DFT results

Sn5Pb2Si3 (Imm2), +0.5% (001) biaxial strain by MACE-MPA-0 (machine-learned potential) (remark: doubtful: it relaxed to a cell whose proportions differ from the given one's by over 8%) → V/N 31.7 Å3/atom
CuAl (P-6m2) by r2SCAN → V/N 15.5 Å3/atom; vs experiment: CuAl (C2/m): volume 14.03 Å³/atom (diffraction)
LiVO3 (lithium metavanadate) (R-3) by HSE06 → V/N 9.7 Å3/atom
Pb3CdSe2Te2 (R-3m), +1.5% (11-20) biaxial strain by GFN1-xTB (tight binding) → V/N 28.1 Å3/atom